First-principles data

CoCu2 (space group I4/mmm) | PBEsol | E_form 0.13 eV atom⁻¹
VPd3Ni2Si3 (space group Amm2) | SCAN (remark: doubtful: it includes the strain energy of another functional's geometry) | E_form -0.50 eV atom⁻¹
ordered Sc0.5Ga0.5N (space group R-3m, No. 166) | PBE (remark: doubtful: it includes the strain energy of another functional's geometry) | E_form -0.95 eV atom⁻¹
Ga4AlIn3O12 (space group R3, No. 146) | LDA (remark: doubtful: it includes the strain energy of another functional's geometry) | E_form -2.22 eV atom⁻¹
3R-WS2 (space group R3m, No. 160) | PBE+D3(BJ) | E_form -0.96 eV atom⁻¹; vs experiment: WS2 (P63/mmc): formation enthalpy = -259.4 kJ/mol (thermochemical tables)
In4Al3GaO12 (space group R3, No. 146) | MACE-MPA-0 (machine-learned potential) | E_form -2.25 eV atom⁻¹
FeB-type TiSi | PBE | E_form -0.77 eV atom⁻¹; vs experiment: formation enthalpy = -39.2 kcal/mol (orthorhombic)
B2 NiAl | LDA (remark: doubtful: it includes the strain energy of another functional's geometry) | E_form -0.66 eV atom⁻¹; vs experiment: formation enthalpy = -28.3 kcal/mol, or -0.614 eV/atom (CsCl type, 298 K)
MgSn2O3 (space group Cmc21, No. 36), two-dimensional crystal, 1-layer-thick film | revPBE+D3(BJ) (remark: doubtful: it includes the strain energy of another functional's geometry) | E_form -1.52 eV atom⁻¹
MgSn3O4 (space group Pmm2, No. 25) | MACE-MPA-0+D3(BJ) (machine-learned potential) | E_form -1.71 eV atom⁻¹
ZrTi2N3 (space group Immm, No. 71) | PBE | E_form -1.70 eV atom⁻¹
ordered Hf0.25Ti0.75N (space group C2/m, No. 12) | r2SCAN (remark: doubtful: it includes the strain energy of another functional's geometry) | E_form -1.91 eV atom⁻¹